Simulation summary

When a Sn-for-Ir substitution in KPbIrH6 (P3m1, #156) (doped with 12.5% tin) is calculated with r2SCAN meta-GGA, the lattice parameter a is 5.218 Å, the c-axis lattice parameter is 5.255 Å, the average bond length at the dopant site (6 nearest neighbors) is 1.877 Å and the change in average atomic volume is 4.097 %. When TiGe3O8 (Pmmm, #47) is calculated with r2SCAN meta-GGA, the lattice parameter a is 2.881 Å, the unit cell dimension b is 6.316 Å and the c-axis lattice parameter is 6.336 Å. We ran r2SCAN meta-GGA on a Mn-for-Al substitution in fluorite-type PtAl2 (substituted fraction x = 1/16) and found that its lattice parameter a is 5.912 Å, its average bond length at the dopant site (4 nearest neighbors) is 2.596 Å and its change in average atomic volume is 0.388 %. When a Sn-for-Al substitution in YPt2Al3 (P-3m1, #164) (substituted fraction x = 1/27) is calculated with r2SCAN meta-GGA, the lattice parameter a is 5.402 Å, the c-axis lattice parameter is 4.187 Å, the average bond length at the dopant site (8 nearest neighbors) is 2.764 Å and the change in average atomic volume is 0.863 %. We ran r2SCAN meta-GGA on an Ir-for-Pt substitution in TiWCoPt (Pmmm, #47) (substituted fraction x = 1/8) and found that its lattice parameter a is 3.678 Å, its unit cell dimension b is 3.844 Å, its c-axis lattice parameter is 3.954 Å, its average bond length at the dopant site (12 nearest neighbors) is 2.697 Å and its change in average atomic volume is -0.117 %. When N substituting for P (site 1 of 3) in Ga7P3As2Sb2 (Cm) (1 in 9) is calculated with r2SCAN meta-GGA, the lattice parameter a is 6.934 Å, the unit cell dimension b is 4.003 Å, the c-axis lattice parameter is 23.09 Å, the average bond length at the dopant site (4 nearest neighbors) is 2.086 Å and the change in average atomic volume is -2.344 %. When CdTe is calculated with r2SCAN meta-GGA, the lattice parameter a is 6.558 Å, the ρ_calc is 5.652 g/cm³, the average nearest-neighbour interatomic distance is 2.840 Å and the mean Te–neighbor distance (4 nearest neighbors) is 2.840 Å. In experiments on CdTe (F-43m), a = 6.477 Å and the density is 5.87 g/cm³ (zincblende). When a P-for-O substitution in corundum-type In2O3 (R-3c, #167) (substituted fraction x = 1/18) is calculated with HSE06 hybrid DFT, the lattice parameter a is 5.555 Å, the c-axis lattice parameter is 15.01 Å, the average bond length at the dopant site (4 nearest neighbors) is 2.580 Å and the change in average atomic volume is 5.241 %. When Ta4MoS10 (R3m, #160) is calculated with r²SCAN+D3(BJ), the lattice parameter a is 3.293 Å and the c-axis lattice parameter is 91.34 Å. When a P-for-O substitution (4-fold site) in Ba3MoO6 (C2/m, #12) (substituted fraction x = 1/18) is calculated with r2SCAN meta-GGA, the lattice parameter a is 11.15 Å, the unit cell dimension b is 6.330 Å, the c-axis lattice parameter is 6.427 Å, the average distance from the dopant site to its nearest neighbor is 2.609 Å and the change in average atomic volume is 4.512 %. We ran GGA-PBEsol on a Pt-for-Al substitution in MoSi2-type Au2Al (substituted fraction x = 1/9) and found that its lattice parameter a is 3.283 Å, its c-axis lattice parameter is 8.997 Å, its average bond length at the dopant site (14 nearest neighbors) is 2.941 Å and its change in average atomic volume is 0.207 %. When a Cl-for-Cr substitution in hexagonal CrSi2 (substituted fraction x = 1/9) is calculated with r2SCAN meta-GGA, the lattice parameter a is 4.421 Å, the c-axis lattice parameter is 6.431 Å, the average bond length at the dopant site (10 nearest neighbors) is 2.679 Å and the change in average atomic volume is 4.925 %. When ZrNi2Si2 (I4/mmm, #139) is calculated with r2SCAN meta-GGA, the lattice parameter a is 3.750 Å and the c-axis lattice parameter is 9.641 Å. When ZrNi2Si2 (I4/mmm) is measured, a = 3.75, c = 9.68 Å (diffraction). We ran HSE06 hybrid DFT on RbCdBiBr6 (P312, #149) and found that its lattice parameter a is 7.351 Å, its c-axis lattice parameter is 7.644 Å, its ρ_calc is 4.114 g/cm³, its average nearest-neighbour interatomic distance is 2.886 Å and its mean Br–neighbor distance (2 nearest neighbors) is 2.836 Å. We ran r2SCAN meta-GGA on Ba5RhAu2 (Pbam, #55) and found that its lattice parameter a is 9.235 Å, its unit cell dimension b is 13.66 Å, its c-axis lattice parameter is 4.727 Å, its ρ_calc is 6.590 g/cm³, its average nearest-neighbour interatomic distance is 3.154 Å and its minimum distance between any two atoms is 3.004 Å. We ran r2SCAN meta-GGA on an O-for-N substitution (site 2 of 4) in HfZr6N7 (I4/mmm, #139) (doped with 7.14% oxygen) and found that its lattice parameter a is 3.233 Å, its c-axis lattice parameter is 32.11 Å, its average bond length at the dopant site (6 nearest neighbors) is 2.308 Å and its change in average atomic volume is -0.035 %. We ran r2SCAN meta-GGA on a Mn-for-Pb substitution in pyrite-type PbO2 (substituted fraction x = 1/8) and found that its lattice parameter a is 5.283 Å, its average bond length at the dopant site (6 nearest neighbors) is 1.959 Å and its change in average atomic volume is -4.602 %. We ran r2SCAN meta-GGA on a P-for-N substitution in CrWCN (P3m1, #156) (substituted fraction x = 1/9) and found that its lattice parameter a is 2.844 Å, its c-axis lattice parameter is 5.434 Å, its average bond length at the dopant site (6 nearest neighbors) is 2.265 Å and its change in average atomic volume is 2.580 %. When a F-for-O substitution (site 2 of 2) in Ca5CoO6 (C2/m, #12) (substituted fraction x = 1/18) is calculated with r2SCAN meta-GGA, the lattice parameter a is 5.771 Å, the unit cell dimension b is 10.01 Å, the c-axis lattice parameter is 5.757 Å, the average bond length at the dopant site (6 nearest neighbors) is 2.464 Å and the change in average atomic volume is 0.680 %. When a Pb-for-Zr substitution (site 4 of 4) in Zr5Te6 (P-3m1, #164) (substituted fraction x = 1/15) is calculated with r2SCAN meta-GGA, the lattice parameter a is 11.92 Å, the c-axis lattice parameter is 7.177 Å, the average bond length at the dopant site (11 nearest neighbors) is 3.394 Å and the change in average atomic volume is 2.077 %. We ran r²SCAN+rVV10 on an Y-for-Hf substitution in 1T-HfTe2 (substituted fraction x = 1/9) and found that its lattice parameter a is 4.011 Å, its c-axis lattice parameter is 6.733 Å, its average bond length at the dopant site (6 nearest neighbors) is 3.013 Å and its change in average atomic volume is 1.381 %. We ran r2SCAN meta-GGA on Br substituting for S in AgCuS (Cmcm) (1 in 8) and found that its lattice parameter a is 3.865 Å, its unit cell dimension b is 7.048 Å, its c-axis lattice parameter is 8.225 Å, its average bond length at the dopant site (5 nearest neighbors) is 2.709 Å and its change in average atomic volume is 1.825 %. We ran r2SCAN meta-GGA on a Sb-for-Te substitution (site 3 of 3) in Cu2SiTe3 (Cc, #9) (substituted fraction x = 1/18) and found that its lattice parameter a is 7.244 Å, its unit cell dimension b is 12.56 Å, its c-axis lattice parameter is 7.249 Å, its average bond length at the dopant site (4 nearest neighbors) is 2.518 Å and its change in average atomic volume is -0.192 %. When hcp Ru (P63/mmc) is calculated with r2SCAN meta-GGA, the lattice parameter a is 2.702 Å and the c-axis lattice parameter is 4.265 Å. Measurements on it find a = 2.704, c = 4.278 Å (powder, X-ray diffraction). We ran r2SCAN meta-GGA on a S-for-Te substitution (site 4 of 5) in Cd3Hg3SeTe5 (Cm, #8) (doped with 10% sulfur) and found that its lattice parameter a is 23.63 Å, its unit cell dimension b is 4.566 Å, its c-axis lattice parameter is 7.887 Å, its average bond length at the dopant site (4 nearest neighbors) is 2.597 Å and its change in average atomic volume is -2.730 %. We ran GGA-PBEsol on Bi substituting for Te (4-fold site) in Cd3Hg3Se2Te4 (P1) (1 in 8) and found that its lattice parameter a is 4.334 Å, its unit cell dimension b is 7.711 Å, its c-axis lattice parameter is 10.95 Å, its average bond length at the dopant site (4 nearest neighbors) is 2.922 Å and its change in average atomic volume is -0.163 %. When CrFeNi6 (P4/mmm, #123) is calculated with r2SCAN meta-GGA, the lattice parameter a is 3.529 Å and the c-axis lattice parameter is 7.055 Å. When a Ge-for-Ga substitution (site 4 of 6) in Ga6Se5S (P3m1, #156) (substituted fraction x = 1/24) is calculated with r²SCAN+D3(BJ), the lattice parameter a is 3.740 Å, the c-axis lattice parameter is 23.92 Å, the average bond length at the dopant site (4 nearest neighbors) is 2.467 Å and the change in average atomic volume is 0.507 %. When ScHf2Mn9 (C2/m) is calculated with r2SCAN meta-GGA (remark: doubtful: the cell may not be fully relaxed), the lattice parameter a is 9.033 Å, the unit cell dimension b is 5.215 Å and the c-axis lattice parameter is 8.550 Å. When Nb2WSi2 (P4/mbm) is calculated with r2SCAN meta-GGA, the lattice parameter a is 6.582 Å, the c-axis lattice parameter is 3.526 Å, the ρ_calc is 9.258 g/cm³, the average nearest-neighbour interatomic distance is 2.511 Å and the minimum distance between any two atoms is 2.421 Å. When enargite-type Cu3PS4 is calculated with r2SCAN meta-GGA, the lattice parameter a is 7.221 Å, the unit cell dimension b is 6.291 Å and the c-axis lattice parameter is 6.038 Å. In the lab, it shows a = 7.282, b = 6.339, c = 6.075 Å (diffraction, on the paper's own axes). We ran r2SCAN meta-GGA on a F-for-O substitution in CsRb2IrO4 (I-4m2, #119) (substituted fraction x = 1/16) and found that its lattice parameter a is 6.610 Å, its c-axis lattice parameter is 7.706 Å, its average distance from the dopant site to its nearest neighbor is 2.230 Å and its change in average atomic volume is 0.455 %.